| crystal | symmetry | system | method | remark | result | lab value |
|---|---|---|---|---|---|---|
| hexagonal Au2 Lu1 | P6/mmm | +3.6% uniaxial strain along [0001] | vdW-DF-cx | doubtful | total energy per atom referenced to zero strain 10.14 meV/atom | - |
| tetragonal Nb7 Sn1 | I4/mmm | - | DFT (r2SCAN) | - | E$_{f}$ -0.06 eV/atom | - |
| φ-AgIn2 | I4/mcm | -0.75% uniaxial strain along [001] | DFT-LDA | - | electronic density of states near the Fermi level (within about 0.2 eV) 0.384 states/eV per atom | - |
| Cd5SSeTe3 | R3m | R3m order with 7% unlike pairs | SevenNet-l3i5 (machine-learned potential) | - | volume per atom 32.9 Å³ per atom | - |
| orthorhombic Ru6 Ti5 | Immm | -1% biaxial strain in the (100) plane | DFT (r2SCAN) | - | electronic density of states near the Fermi level (within about 0.4 eV) 0.651 states/eV per atom; total energy per atom referenced to zero strain 3.523 meV/atom; mean in-plane stress σ$_{∥}$ (positive = tensile) -3.318 GPa | - |
| MgPb3TeS2Se | P1 | at 1 GPa | hybrid DFT (HSE06) | - | volume per atom 26.9 Å³ per atom | - |
| tetragonal Fe2 Ni9 Pb1 | P4/mmm | - | rVV10 | - | magnetic moment per atom 0.87 Bohr magnetons per atom | - |
| orthorhombic Al4 N5 Sc1 | Imm2 | - | DFT (r2SCAN) | doubtful | harmonic average of the effective mass of holes over crystal directions 1.506 m_0 | - |
| monoclinic Nb2 Ni1 W3 | C2 | at 8 GPa | DFT (r2SCAN) | - | electronic density of states near the Fermi level (within about 0.2 eV) 0.919 states/eV per atom | - |
| rhombohedral Au1 F6 V1 | R$\bar{3}$ | - | DFT-LDA | - | volume per atom 12.5 Å³ per atom | - |
| MnNi2Bi | P4/mmm | - | SOGGA11 | - | magnetic moment per atom 0.00 Bohr magnetons per atom | - |
| GdMgAsO | P4/nmm | - | LC-ωPBE | - | highest spin magnetic moment among all atomic sites 6.812 μ_B | - |
| cubic Cr6 Ga1 P1 | Pm$\bar{3}$ | - | hybrid DFT (HSE06) | - | isotropic Poisson ratio (VRH) 0.261; longitudinal acoustic velocity (polycrystalline average) 7.940 km/s; transverse elastic wave velocity in the polycrystal 4.515 km/s; θ$_{D}$^el 670.1 K | - |
| monoclinic Ba3 Fe2 O6 Sr1 | C2 | - | DFT (PBEsol) | - | magnetic moment per atom 0.47 Bohr magnetons per atom | - |
| tetragonal Al1 Na1 S4 Si1 | I$\bar{4}$ | - | DFT (r2SCAN) | doubtful: two programs disagree under PBEsol | conduction-band effective mass 1.06 m_0 | - |
| Gd3TiO | P-4m2 | - | DFT (PBEsol) | doubtful | magnetic moment per atom 0.00 Bohr magnetons per atom | - |
| tetragonal Co1 Si2 Ti2 | P4/mbm | - | HSE12+SOC | - | calculated band gap E$_{g}$ 0.00 eV | - |
| tetragonal Co2 Pd1 Pt4 | I4mm | - | EAM (force field) | without LO-TO splitting | maximum zone-center phonon frequency (no LO-TO splitting) 242 cm^-1 | - |
| monoclinic Ca2 Cl2 O1 S1 | C2 | - | rSCAN | - | conduction-band effective mass 0.76 m_0 | - |
| tetragonal Al3 Mn1 Ru2 | P4/mmm | - | DFT (PBEsol) | - | orbital moment of the most magnetic element 0.040 μ_B; isotropic Poisson ratio (VRH) 0.263; longitudinal acoustic velocity (polycrystalline average) 6.546 km/s; transverse elastic wave velocity in the polycrystal 3.711 km/s; θ$_{D}$^el 520.6 K | - |
| tetragonal Fe1 La1 Pd1 Sb2 | P4/nmm | - | SevenNet-0 (machine-learned potential) | - | bulk modulus B$_{0}$ 71 GPa | - |
| orthorhombic Sb2 Sn1 Sr2 | Immm | - | DFT (PBEsol) | - | electronic density of states near the Fermi level (within about 0.2 eV) 0.399 states/eV per atom | - |
| HfTi2Te6 | P-31m | +2.4% biaxial strain in the (0001) plane | r2SCAN+rVV10 | doubtful: the average over energy may be far from the value at the Fermi level itself, and can even change the other way | electronic density of states near the Fermi level (within about 0.2 eV) 0.428 states/eV per atom | - |
| L21 TiFe$_{2}$Ga | - | -1.5% biaxial strain in the (001) plane | DFT (PBEsol) | - | average electron speed at the Fermi level 1.997 10⁵ m/s; spin polarization near the Fermi level -78.52 %; highest spin magnetic moment among all atomic sites 0.572 μ_B; total energy per atom referenced to zero strain 5.922 meV/atom; mean in-plane stress σ$_{∥}$ (positive = tensile) -5.105 GPa | - |
| orthorhombic Nb2 Ni1 | Cmmm | Cmmm order | SevenNet-l3i5 (machine-learned potential) | doubtful: it relaxed to a cell whose proportions differ from the given one's by over 8% | E$_{f}$ -0.03 eV/atom | - |
| rhombohedral Bi1 Ca2 Nb1 O6 | R3 | - | DFT (r2SCAN) | - | harmonic average of the effective mass of holes over crystal directions 1.254 m_0; 50th-percentile optical transition energy 6.802 eV | - |
| monoclinic C$_{8}$H$_{2}$Cl$_{4}$O$_{4}$ | C2/m | at 6 GPa | HSE06+D3 | - | calculated minimum direct band gap 4.207 eV; harmonic average of the effective mass of holes over crystal directions 2.299 m_0 | - |
| tetragonal Ge4 La4 Si1 Sn1 | P4/m | - | DFT (PBEsol) | doubtful | electronic density of states near the Fermi level (within about 0.2 eV) 0.450 states/eV per atom | - |
| AgCd2GaSe4 | Pm | - | MS-PBEl | - | volume per atom 27.7 Å³ per atom | - |
| Fe5Co2Pt | I-4m2 | - | DFT (PBEsol) | doubtful: the cells may differ in a second way, such as a distortion that only some of them made, so their differences needn't come from the stated change | magnetic moment per atom 2.11 Bohr magnetons per atom | - |
| hexagonal Ge1 Mn3 | P6$_{3}$/mmc | - | HISS | - | electronic density of states near the Fermi level (within about 0.2 eV) 0.354 states/eV per atom; spin polarization near the Fermi level -28.78 %; highest spin magnetic moment among all atomic sites 3.626 μ_B | ordered moment = 2.2 μB (for Mn, give or take 0.1, at 10 K, by polarised neutron diffraction, on a single crystal) |
| tetragonal Cs1 K3 S2 | P$\bar{4}$m2 | - | SevenNet-0 (machine-learned potential) | - | E$_{f}$ -1.05 eV/atom | - |